| compound | symmetry | case | theory | remark | result | experiment |
|---|---|---|---|---|---|---|
| ZrC | Fm-3m, no. 225 | at the lattice parameters of TaC | PET-OMat-S (machine-learned potential) | - | bulk modulus 388 GPa | unstrained ZrC (rock salt, Fm-3m): bulk modulus 223.1 GPa (single crystal, from stiffness constants) |
| ordered Zr0.5Ti0.5O2 | C2, no. 5 | - | HSE03 | - | calculated smallest direct gap 4.910 eV | Zr0.5Ti0.5O2 (alloy, Pbcn): band gap 3.65 eV (diffuse reflectance at room temperature) |
| AuNiO2 | P-4m2, no. 115 | - | PET-OMat-S (machine-learned potential) | without LO-TO splitting | top optical phonon 627 cm⁻¹ | - |
| NbOS | - | 2D sheet, -1.2% in-plane biaxial strain | GGA-PBEsol | - | mean distance to the nearest neighbour 2.195 Å; height between the outermost atoms 2.732 Å; shortest distance from Nb to its first shell of neighbours 2.072 Å; longest distance from Nb to its first shell of neighbours 2.072 Å | - |